Calculated properties

At the r2SCAN meta-GGA level, a (100) slab of rutile SnO₂ [#136] (film 7.2 angstroms in thickness) shows an ionization energy of 8.34 eV. In experiments on SnO2 (rutile, P42/mnm), the ionisation energy is 8.5 eV.

At the r2SCAN meta-GGA level, a (101̄0) slab of Sc₅AlN₆ (scandium aluminum nitride) [#157] (film 5.4 angstroms in thickness) shows an ionization energy of 3.13 eV.